DFT results

compound, space group, theory, remark, volume per atom [Å^3/atom], experiment
Zn2Cd2S3Se, "P3m1, no. 156", Stillinger-Weber (force field), -, 23, -
VTi2Si2, "P4/mbm, no. 127", mBEEF, -, 14, -
TaZn3, P-6m2, DFT-HSE06, -, 16, -
GaCo12Nb8SiGe2, "P3m1, no. 156", PET-OMat-S (machine-learned potential), -, 13, -
Al7Ag4, "C2/m, no. 12", DFT-PBEsol, -, 16, -
Cd6S5O, "R3, no. 146", DFT-HSE06, -, 24, -
CdRbK3P2, "R3m, no. 160", PET-OMat-S (machine-learned potential), -, 38, -
TiWO4, "P21, no. 4", DFT-PBEsol, -, 10, -
SbGaO2S, "P4mm, no. 99", PBEsol+D3(BJ), -, 15, -
aluminum tetraoxycarbide, "Cmc21, no. 36", MACE-MPA-0 (machine-learned potential), -, 13, volume = 12.46 Å³/atom (diffraction)
Zn3MgCdO5, "P1, no. 1", DFT-PBEsol, -, 13, -
V3Se4, "C2/m, no. 12", DFT-PBEsol, not the ground state, 17, volume = 18.24 Å³/atom (diffraction)
platinum diselenide, "Pnma, no. 62", PET-OMAD-S (machine-learned potential), -, 20, PtSe2 (P-3m1): volume = 20.18 Å³/atom (diffraction)
In4CuPd, "I422, no. 97", DFT-PBEsol, -, 19, -
Pd5S, "P-1, no. 2", DFT (LDA), -, 14, -
GaF3, R-3m, DFT-PBEsol, doubtful: two programs disagree under PBEsol, 13, "GaF3 (R-3c): volume = 11.77 Å³/atom (293 K, diffraction)"
Ni3Mn, "I4/mmm, no. 139", MEAM (force field), not the ground state, 11, Ni3Mn (Pm-3m): volume = 11.60 Å³/atom (diffraction)
Ga2NiIr2Ti3Si, "Amm2, no. 38", MACE-MPA-0 (machine-learned potential), -, 14, -
Fe2La2P2N, "C2/m, no. 12", PET-OMat-S (machine-learned potential), -, 17, -
Nb6InGa, Pm-3, MS-B86bl, -, 18, -
MgIn2SiN4, I-42m, DFT-r2SCAN, -, 13, -
InAlZn2Rh2Ir2, "P-42m, no. 111", MACE-MPA-0 (machine-learned potential), -, 15, -
InRh2Np2, "P4/mbm, no. 127", PET-OMat-S (machine-learned potential), -, 21, -
AlGaTa4C2, "Amm2, no. 38", PET-OMAD-S (machine-learned potential), -, 14, -
Cu2ZnSiS3Te, Cm, DFT-PBEsol, -, 19, -
Ga6InTl3Mg6, "C2, no. 5", MACE-MPA-0 (machine-learned potential), -, 22, -
Ba3GeO, Pm-3m, MACE-MPA-0 (machine-learned potential), -, 31, -
NpY3Sb4, "Pm-3m, no. 221", DFT-PBEsol, -, 29, -
Hf3SiC, Cmcm, SevenNet-l3i5 (machine-learned potential), -, 17, -
Ba2SmCu3O6, P4/mmm, DFT-r2SCAN, -, 15, -
Co8Fe, "C2/m, no. 12", EAM (force field), -, 11, -
Cd3Se2Te, Imm2, DFT-HSE06, -, 31, -